First-principles data

[r2SCAN meta-GGA] hexagonal-diamond germanium (P6_3/mmc, No. 194): cell volume per atom = 22.8 Å^3/atom [expt.: Ge (Fd-3m): volume 22.63 Å³/atom (diffraction)]
[r2SCAN with spin–orbit coupling] C7H6O2S5 (P21): valence-band spin-splitting energy = 4 meV, spin splitting Δ_CB = 0.00 meV
[r2SCAN+rVV10] Hg1 La1 Rb1 Se3 (Cmcm, No. 63): energy spacing of the two uppermost valence bands = 0.00 eV
[r2SCAN meta-GGA] Hf4 Zr3 (P6_3/m, No. 176): formation energy from the elements = 0.01 eV/atom